First-principles data

compound & symmetry & case & functional & remark & result & lab value \\
\hline
Nb₂CN(010) surface & C2/m, monoclinic & thickness t = 7.9 Å & DFT (PBE) & - & D(E) averaged from about 0.2 eV below to about 0.2 eV above EF 0.471 states/eV per atom & - \\
rocksalt lanthanum arsenide(001) surface & - & thickness t = 15.3 Å & DFT (r2SCAN) & - & surface energy 0.63 J m-2 & - \\
AlAs (aluminum arsenide) & - & (110) slab, thickness t = 10.1 Å & PBEsol+D3 & - & ionization energy 5.25 eV & AlAs (F-43m): ionisation energy 6 eV \\
Sc2Al3InN6 & Cm & - & DFT (PBEsol) & - & calculated band gap Eg 1.59 eV & - \\
ordered Mg₀.₅Zn₀.₅Te(112̄0) surface & P3m1, trigonal & thickness t = 13.4 Å & PW91 & - & EA 3.67 eV & - \\
GaAlSb2 & R3m & (11-20) surface, 11.0 Å film & DFT (PBE) & - & calculated band gap Eg 0.59 eV & - \\
CuPt-ordered InGaSb2 & R3m & (11-20) surface, 6.7 Å film & DFT (PBEsol) & - & EA 4.61 eV & - \\
BiTeI (bismuth telluroiodide) & P3m1, trigonal & 2D slab, N = 3 layers & r2SCAN+D3(BJ) & - & calculated direct gap Eg,dir 1.219 eV & bulk BiTeI (P-3m1): band gap 0.38 eV \\
WSeTe & - & V_Te× defect in a sheet, periodic cell with 36 atoms & DFT (PBEsol) & doubtful & ionization energy 5.33 eV & - \\
epsilon-iron & - & - & DFT (PBE) & - & mean atomic volume 10.2 Å³ per atom & Fe (Im-3m): volume 11.84 Å³/atom (diffraction) \\
Mg4ZnHg3Se2Te6 & Cm & - & DFT (PBE) & - & hole effective mass (harmonic mean over directions) 0.196 m_0; ΔH_mix relative to Mg₂Hg₂SeTe₃ (Pmm2) and Mg₂Zn₂SeTe₃ (Pmm2) 0.997 meV atom⁻¹ & - \\
BiSb₃Te₆ & Cm, monoclinic & 2D slab, N = 3 layers & PBE+D3 & - & average electron effective mass 0.09 m_0 & - \\